Computed values

SiGe5C2 (P-42m)
functional: GGA-PBE
N(E) within ~0.4 eV of EF: 0.114 states/eV per atom
VRH shear modulus G: 66.98 GPa
modulus of elasticity (Hill average): 163.4 GPa
alloy formation enthalpy from the P-43m parent compounds Si3Ge5 and Ge5C3: 111.1 meV atom⁻¹
ν (Hill average): 0.220
Vickers hardness HV from an empirical formula: 10.11 GPa

BiSSe2Y (R3m), two-dimensional structure, 3 layers thick
functional: PBE+D3(BJ)
remark: doubtful
work function φ: 4.2 eV

InO3Sc (R-3)
functional: MACE-MPA-0+D3(BJ) (machine-learned potential)
E_form: -2.8 eV atom⁻¹

Hf2SiGe (Pmmm)
functional: GGA-PBEsol
N(E) within ~0.4 eV of EF: 0.472 states/eV per atom

alpha-Ti (P63/mmc), neutral H_i center, cell size N_atoms = 36
functional: GGA-PBEsol
N(E) within ~0.4 eV of EF: 1.197 states/eV per atom

HfN3TiZr (P3m1), neutral Vac_N center (next to 3 Ti and 3 Zr), pure-element reservoirs, 24-atom supercell
functional: DFT-LDA
defect formation enthalpy ΔHf: 3.7 eV

MoSSe3W (P3m1), Br_Se center (site 3 of 3), 1/12 substitution
functional: PBE+D3(BJ)
remark: doubtful
net spin magnetization integrated over the cell: 0.095 μ_B
highest spin magnetic moment among all atomic sites: 0.026 μ_B

CuO (P42/mmc), Cl substituting for O, under +1% of biaxial strain in the (001) plane, 25% Cl
functional: GGA-PBE
N(E) within ~0.4 eV of EF: 0.617 states/eV per atom

AgAl(11-20) (P-6m2), slab thickness = 4.4 Å
functional: PET-OMat-S (machine-learned potential)
specific surface energy: 0.9 J m-2

In2GaSeS3 (P3m1), Cd substituting for In (6-fold site), 1 in 8
functional: PET-OMat-S (machine-learned potential)
remark: doubtful: it includes the strain energy of another functional's geometry
energy of substitution: -0.7 eV

Sn2Si3Ge3C2 (P3m1)
functional: r2SCAN meta-GGA
N(E) within ~0.4 eV of EF: 0.161 states/eV per atom

Cd3MgO4(010) (Amm2), slab thickness = 8.7 Å
functional: r²SCAN+D3(BJ)
remark: doubtful: it includes the strain energy of another functional's geometry
specific surface energy: 2.3 J m-2

β-Sn (I41/amd), (100) surface, 11.6 Å film
functional: r²SCAN+SOC
remark: doubtful: it includes the strain energy of another functional's geometry
specific surface energy: 0.5 J m-2
measured: Sn (I41/amd): mean surface energy 0.68 J/m² (polycrystal)

BrCdCl (Pmm2)
functional: GW (G0W0 from LDA)
calculated band gap Eg: 4.3 eV

AlCl3 (C2/m)
functional: PBE+D3(BJ)
mean layer spacing: 5.869 Å

MoSeTe (P-3m1), two-dimensional structure, 1 layer thick
functional: DFT-LDA
direction-averaged hole mass mh (harmonic mean): 0.811 m_e

D019 Ni3Sn(0001), slab thickness = 10.6 Å
functional: GGA-PBE
specific surface energy: 1.4 J m-2

corundum-type In2O3 (R-3c), (0001) surface, 9.8 Å film
functional: GGA-PBE
specific surface energy: 1.0 J m-2

güggenite (Cu2MgO3), (100) surface, slab thickness = 8.1 Å
functional: revPBE+D3(BJ)
electron affinity χ: 4.2 eV

Hf2S6Sn (C2/m), two-dimensional structure, 2 layers thick
functional: rev-vdW-DF2
electron affinity χ: 5.8 eV

InAlP2 (Pmc21), (110) surface, 10.4 Å film
functional: r2SCAN meta-GGA
electron affinity χ: 3.8 eV

CuLaOTe (P4/nmm), neutral Vac_O center, pure-element reservoirs, 32-atom supercell
functional: SevenNet-0 (machine-learned potential)
defect formation enthalpy ΔHf: 5.5 eV

CoNiSi4(11-20) (R-3m), slab thickness = 7.5 Å
functional: GGA-PBE
remark: doubtful: it includes the strain energy of another functional's geometry
specific surface energy: 1.5 J m-2

Ge2MoW(10-10) (P-3m1), slab thickness = 8.2 Å
functional: GGA-PBEsol
specific surface energy: 2.0 J m-2

rocksalt MgS, neutral Vac_Mg center, cell size N_atoms = 32
functional: GGA-PBE
calculated largest energy gap near the Fermi level: 2.688 eV
calculated energy of the lowest unoccupied state relative to the highest occupied state: 0.000 eV

CsCl-type RhY
functional: MACE-MPA-0 (machine-learned potential)
atomic volume: 20 A^3/atom
measured: volume 19.77 Å³/atom (diffraction)

AgInTe2 (R3m)
functional: GGA-PBEsol
remark: doubtful: it includes the strain energy of another functional's geometry
E_form: -0.1 eV atom⁻¹
measured: AgInTe2 (I-42d): formation enthalpy -115.1 kJ/mol, or -0.2982 eV/atom (powder, 298 K, solid-state EMF at 420-489 K)

B1 CHf(110), slab thickness = 9.7 Å
functional: GGA-PBE
remark: doubtful: it includes the strain energy of another functional's geometry
specific surface energy: 3.6 J m-2
measured: CHf (phase not stated): mean surface energy 1.825 J/m² (1773 K, multiphase equilibrium)

Co6Pd(100) (C2/m), slab thickness = 12.6 Å
functional: GGA-PBE
N(E) within ~0.2 eV of EF: 1.120 states/eV per atom
spin polarisation of the electronic states near the Fermi level: -72.15 %
highest spin magnetic moment among all atomic sites: 1.960 μ_B

rock-salt PbSe (Fm-3m), Bi substituting for Pb, 1 in 16
functional: r2SCAN meta-GGA
calculated largest energy gap near the Fermi level: 0.566 eV
calculated energy of the lowest unoccupied state relative to the highest occupied state: 0.000 eV
measured: undoped PbSe (rocksalt, Fm-3m): band gap 0.26 eV (direct)

GaSb(110), slab thickness = 4.3 Å
functional: HSE06 hybrid DFT
IP: 5.2 eV
measured: ionisation energy 4.76 eV (single crystal, (110) face, photoelectric threshold)

α-F2Pb(010), slab thickness = 7.7 Å
functional: revTPSS
electron affinity χ: 2.0 eV